First-principles data

With r2SCAN+U, we obtain for NaMg$_{2}$Cr$_{2}$F$_{14}$ [C2/m] a V/N of 14.6 Å³ per atom.
Calculations on Cu$_{4}$(SO$_{4}$)Se [P$\bar{1}$] with r2SCAN+rVV10 yield a total magnetic moment per atom of 0.00 μB/atom.
With a learned potential, on a structure that the potential relaxed and DFT didn't, we obtain for Nb$_{3}$Fe$_{3}$S [Fd$\bar{3}$m] a V$_{MLIP}$ (MLIP-relaxed geometry, not DFT-relaxed) of 15.03 Å³ per atom, an energy of formation ΔE$_{f}$ from a machine-learned interatomic potential at the geometry optimized with that potential rather than DFT of -0.255 eV atom⁻¹ and a ΔE$_{MLIP}$ vs. competing phases (MLIP-relaxed, not DFT-relaxed) of 119 meV per atom.
With r2SCAN+DMFT at 300 K with a fixed double counting, we obtain for MgVMo$_{3}$N$_{6}$ [P$\bar{6}$c2] (double counting: fixed, bands: r2scan, kelvin: 300) a magnetic-ion contribution to the states at the poorer edge of the DMFT gap (0 if there is no gap or a wide band sets it) of 0.00 %.
With r2SCAN+rVV10, we obtain for Zr$_{2}$O$_{3}$(CO$_{3}$) [P2$_{1}$/c] a V/N of 11.7 Å³ per atom.
Calculations on super-Cmcm indium(III) antimonide with r2SCAN+rVV10 yield a shear modulus of 21 GPa and a Young's modulus (Y) of 55 GPa. In the lab, InSb (F-43m) shows a shear modulus of 22.1 GPa (isotropic average of measured elastic constants). In the lab, InSb (zincblende, F-43m) shows a Young's modulus of 61.9 GPa (isotropic polycrystal average).
With DFT-r2SCAN, we obtain for MgMn$_{2}$Se$_{3}$ [P6$_{3}$/mcm] a total magnetic moment per atom of 0.00 μB/atom.
With DFT-HSE06, we obtain for HfGeTe3 [Pnma] a theoretical E$_{g}$ of 0.55 eV.
Calculations on Ba$_{2}$NiPdO$_{5}$ [P2$_{1}$/c] with r2SCAN+U yield a ΔE$_{f}$ of -1.87 eV atom⁻¹.
Calculations on SrAu$_{3}$Al$_{4}$ [P4/mmm] with DFT-r2SCAN yield a total magnetic moment per atom of 0.00 μB/atom.
With DFT-r2SCAN, we obtain for TiTa$_{2}$Co$_{9}$ [P4/mmm] a largest site-resolved magnetic moment of 1.43 Bohr magnetons, a spontaneous magnetization of 0.53 T and an absolute value of the spin polarization at E$_{F}$ of 91 %.
With DFT-HSE06, we obtain for B$_{4}$CN$_{4}$ [Cm] a theoretical E$_{g}$ of 2.38 eV.
With DFT-HSE06, we obtain for CsNa$_{7}$S$_{20}$ [P2$_{1}$/c] a ΔE$_{f}$ of -0.56 eV atom⁻¹.
Calculations on Cu$_{2}$P$_{4}$S$_{11}$ [C2] with DFT-r2SCAN yield a total magnetic moment per atom of 0.00 μB/atom.
With DFT-r2SCAN, we obtain for the (112) surface of Li$_{2}$MgZnP$_{2}$ [P$\bar{4}$m2] a surface energy γ of 0.75 J m⁻².
Calculations on Cr$_{2}$InAs$_{3}$ [R3m] with r2SCAN+rVV10 yield a V/N of 20.1 Å³ per atom.
With DFT-HSE06, we obtain for SrHgNb$_{2}$O$_{7}$ [Imma] a ΔE$_{f}$ of -2.48 eV atom⁻¹.
With AMSET (on r2SCAN's bands), we obtain for PbMgO3 [R3c] (light: lamp, lifetime: 1, gap: HSE06, bands: semilocal) an electron mobility (μ$_{e}$) of the cell's absorber of 187.9 cm²/Vs and a μ$_{p}$ in the cell of 8.4 cm²/Vs.
Calculations on CuInXeBr$_{4}$ [P3] with r2SCAN+rVV10 yield a calculated density of 4.58 g/cm3, an E$_{compound}$ − E$_{competing}$ phases of 21 meV per atom and a cohesion energy of 2.50 eV atom⁻¹.
With DFT-r2SCAN, we obtain for CoPd$_{11}$Si$_{6}$ [Amm2] a total magnetic moment per atom of 0.00 μB/atom.
With DFT-r2SCAN, we obtain for BaAgZnO3 [Cm] a V/N of 16.8 Å³ per atom.
With DFT-r2SCAN, we obtain for SrYSnSb$_{3}$ [P$\bar{3}$m1] a calculated density of 5.64 g/cm3 and an E$_{compound}$ − E$_{competing}$ phases of 29 meV per atom.
Calculations on Sr$_{3}$In$_{2}$N$_{4}$ [I4$_{1}$/acd] (spin-unpolarized) with DFT-r2SCAN yield a calculated density of 5.61 g/cm3 and a cohesion energy of 3.80 eV atom⁻¹.
Calculations on Au3TaSe4 [P-43m] with r2SCAN+rVV10 yield a shear modulus of 16 GPa and a Young's modulus (Y) of 43 GPa.
With DFT-r2SCAN, we obtain for Al$_{3}$NbO$_{6}$ [R$\bar{3}$] a ΔE$_{f}$ of -3.05 eV atom⁻¹.
Calculations on Pd$_{3}$InSi$_{4}$ [P$\bar{1}$] with DFT-r2SCAN yield a total magnetic moment per atom of 0.00 μB/atom.
With DFT-r2SCAN, we obtain for Ga$_{5}$TiO$_{4}$ [P2$_{1}$/c] a total magnetic moment per atom of 0.00 μB/atom.
Calculations on Nb8Mn12Be3Al [P2/m] with DFT-r2SCAN yield a calculated density of 7.23 g/cm3, an E$_{compound}$ − E$_{competing}$ phases of 18 meV per atom, a cohesion energy of 4.49 eV atom⁻¹ and a Fermi-level density of states of 0.69 per eV per atom.
With DFT-r2SCAN, we obtain for the (11$\bar{2}$0) surface of Nb$_{2}$Mn$_{3}$Be [P6$_{3}$/mmc] a surface energy γ of 2.35 J m⁻².
Calculations on orthorhombic TiMnGeO6 [Pmn21] with r2SCAN+U yield a total magnetic moment per atom of 0.00 μB/atom.
Calculations on RuWO$_{6}$ [P2/m] with r2SCAN+rVV10 yield a largest site-resolved magnetic moment of 0.43 Bohr magnetons, a spontaneous magnetization of 0.00 T, an absolute value of the spin polarization at E$_{F}$ of 0.00 % and an energetic preference for ferromagnetism over the lowest-lying alternative ordering of -17 meV per magnetic atom.
Calculations on monoclinic SnZrHfO6 [P21/c] with r2SCAN+rVV10 yield a calculated density of 7.67 g/cm3, an E$_{compound}$ − E$_{competing}$ phases of 44 meV per atom and a cohesion energy of 6.85 eV atom⁻¹.